{"formula": "zircon-type ScAsO4", "sg": "I41/amd", "case": "(110) surface, 4.8 Å film", "xc": "DFT (PBE)", "electron affinity [eV]": 4.7}
{"formula": "BiVO4", "sg": "P4/nbm", "experiment": "BiVO4 (Pbcn): volume = 13.51 Å³/atom (diffraction)", "xc": "r2SCAN+rVV10", "volume [Å³/atom]": 12}
{"formula": "Na6MgO4", "sg": "P63mc", "case": "Cl substituting for O (6-fold site), 1 in 16", "xc": "r2SCAN meta-GGA", "remark": "doubtful", "net spin moment of the cell [μB]": 0.312, "largest spin moment on one atom [μB]": 0.004}
{"formula": "orthorhombic NaGaBr4 (sodium tetrabromogallate)", "sg": "Cmcm", "xc": "PBE+D3(BJ)", "volume [Å³/atom]": 33}
{"formula": "trigonal TiSiC2", "sg": "P3m1", "case": "point defect Nb_Ti (site 2 of 3), substitution level 1/9", "xc": "DFT-LDA", "remark": "doubtful: the moment doesn't fit the electron count, so bands are partly filled on this k-mesh", "net spin moment of the cell [μB]": 0.672, "largest spin moment on one atom [μB]": 0.115}
{"formula": "orthorhombic ordered Ta0.5Nb0.5N", "sg": "Cmc21", "case": "(110) facet, slab thickness = 12.3 Å", "xc": "r2SCAN meta-GGA", "work function [eV]": 2.9}
{"formula": "rhombohedral PbSnTe2", "sg": "R-3m", "xc": "DFT-LDA", "calculated widest gap near the Fermi level [eV]": 0.363, "calculated gap between filled and empty levels [eV]": 0.363}
{"formula": "trigonal InGaNSb", "sg": "P3m1", "case": "(11-20) facet, slab thickness = 5.8 Å", "xc": "DFT (PBEsol)", "surface energy [J/m2]": 0.4}
{"formula": "trigonal ordered W0.5Mo0.5N", "sg": "P3m1", "case": "neutral point defect Va_Mo (site 1 of 2), 32-atom supercell", "xc": "DFT (PBE)", "mean outward shift of the defect site's first shell of neighbours [Å]": 0.021, "largest shift of a host atom [Å]": 0.183}
{"formula": "rutile germania", "sg": "P42/mnm", "case": "(100) facet, slab thickness = 15.6 Å", "xc": "HSE06@PBE", "electron affinity [eV]": 6.3}
{"formula": "2H-WSSe", "case": "2D form, 3-layer stack", "xc": "HSE06@PBE", "remark": "doubtful", "electron affinity [eV]": 2.9}
{"formula": "A-type Lu2O3", "sg": "P-3m1", "experiment": "Lu2O3 (Ia-3): formation enthalpy = -1878.2 kJ/mol (298.15 K)", "xc": "MACE-MPA-0+D3(BJ) (machine-learned potential)", "formation energy [eV/atom]": -3.9}